vdW-DF-cx run on HfGe3O8 [Immm], on the lattice of TiGe3O8 finished: me* = 0.27 m₀
GGA-PBEsol run on Hf₂TiS₆, two-dimensional crystal finished: calculated Eg (direct) = 0.521 eV
SevenNet-0 (machine-learned potential) run on Pd₂Pt₃ [I4/mmm, No. 139] finished: bulk modulus = 204 GPa
GGA-PBE run on ε-Ag₃Sn [Pmmn, No. 59], (001) biaxial strain, ε∥ = +1.5%, ε⊥ = 0 finished: electronic density of states near the Fermi level (within about 0.2 eV) = 0.287 states/eV per atom, average in-plane normal stress (+ tensile, − compressive) = 2.259 GPa
rigid-ion Morse (force field) run on B4 MgO, under biaxial strain of -1% in the (101̄0) plane (remark: without LO-TO splitting) finished: maximum zone-center phonon frequency (no LO-TO splitting) = 613 cm^-1 [lab value: unstrained MgO (rocksalt, Fm-3m): highest zone-centre phonon 396 cm⁻¹ (single crystal, 300 K, infrared spectroscopic ellipsometry)]
WC run on Co₂NiAl₄ [Cm, No. 8] (remark: doubtful: it includes the strain energy of another functional's geometry) finished: formation energy from the elements = -0.4 eV/atom
r²SCAN run on SrPbTi₂O₆ [Pmm2, No. 25] finished: longest center-to-vertex distance in the O coordination polyhedron = 1.998 Å
GGA-PBE run on fct CoPt, under an applied pressure of 1.5 GPa finished: total magnetic moment per atom = 1.1 μ_B/atom [lab value: CoPt (P4/mmm) at ambient pressure: net moment 1.2 μB/atom]
GGA-PBE run on Ta₂Nb₂CuAgAl₁₀ [I4/mmm, No. 139], under biaxial strain of +2% in the (001) plane (remark: doubtful: the average over energy may be far from the value at the Fermi level itself, and can even change the other way) finished: electronic density of states near the Fermi level (within about 0.4 eV) = 0.600 states/eV per atom
PW91 run on ordered In₀.₅Al₀.₅P [P4̄m2, No. 115], under biaxial strain of +1% in the (001) plane finished: mean atomic volume = 24 Å³/atom
GGA-PBEsol run on InGaO₃ [Cm, No. 8], uniaxial strain ε = -2% along [010] finished: unit-cell parameter a = 12.28 Å, cell parameter along the b axis = 3.113 Å, c = 6.447 Å, crystallographic density Dx = 6.521 g/cm³, mean nearest-neighbour distance = 1.948 Å, minimum first-shell distance around Ga = 1.860 Å
GGA-PBE run on CdZn2S3 [P3m1], -1.2% biaxial strain in the (0001) plane finished: lowest zone-center optical phonon frequency (negative if imaginary) = 45.75 cm^-1, average ε∞ = 6.090, n_avg (long-wavelength limit, mean over directions) = 2.468
GGA-PBE run on GaAl2NP2 [I-4m2] finished: orientationally averaged effective hole mass (harmonic average) = 0.252 m₀
GFN1-xTB (tight binding) run on Sn₅Ge₇ [P3, No. 143] finished: C44 = 20.62 GPa
PET-OMAD-S (machine-learned potential) run on 2H-Ag, uniaxial strain ε = -0.5% along [0001] finished: strain-induced change in total energy = 0.186 meV atom⁻¹, applied uniaxial stress (σ > 0 for tension) = -0.667 GPa
SevenNet-0 (machine-learned potential) run on NiAgCu2 [P4mm] finished: mean atomic volume = 13 Å³/atom